DFT results

When HfFe6Ge6 (P6/mmm) is measured, the volume is 13.48 Å³/atom (diffraction). With r²SCAN, we obtain for HfFe6Ge6 in P6/mmm a V/N of 13.8 Å³/atom.